Calculated properties

formula & symmetry & system & theory & bulk modulus B [GPa] & lab value \\
\hline
pyrite iron(II) disulfide & - & at 10 GPa & PBEsol & 229 & FeS2 (Pa-3) at ambient pressure: bulk modulus = 142.7 GPa (295 K, Voigt-Reuss-Hill average of measured elastic constants) \\
SrCa3Te4 & Pm-3m & - & PBEsol & 39 & - \\
AlB2 & P6/mmm & - & PBEsol & 190 & bulk modulus = 170 GPa \\
L12 TiIr3 & Pm-3m & - & PET-OMAD-S (machine-learned potential) & 295 & - \\
NbP & P-6m2 & - & PET-OMAD-S (machine-learned potential) & 176 & NbP (I41md): bulk modulus = 207 GPa (synchrotron XRD in a diamond anvil cell) \\
trigonal HgZnSSe & P3m1, No. 156 & - & PET-OMAD-S (machine-learned potential) & 58 & - \\
SrZn5 & P6/mmm & - & PET-OMAD-S (machine-learned potential) & 63 & - \\
rhombohedral Ba₂PI & R3̄m, No. 166 & - & PET-OMAD-S (machine-learned potential) & 25 & - \\
tetragonal Ta₂NbC₃ & I4/mmm, No. 139 & - & MACE-MPA-0 (machine-learned potential) & 368 & - \\
NbAs2 & C2/m & - & PET-OMAD-S (machine-learned potential) & 124 & - \\
L21 ScPd₂In & - & - & PBEsol & 137 & - \\
tetragonal GaBP₂ & P4̄m2, No. 115 & - & PBEsol & 118 & - \\
hcp Sr & P63/mmc & - & PBEsol & 12 & Sr (Fm-3m): bulk modulus = 11.6 GPa (298 K, isothermal) \\
D022 NbPd3 & I4/mmm & - & PBEsol & 229 & - \\
tetragonal Ti₄CN₃ & P4/mmm, No. 123 & - & PET-OMAD-S (machine-learned potential) & 270 & - \\
LiF & Fm-3m & - & PBEsol & 75 & bulk modulus = 69.8 GPa (298 K, adiabatic) \\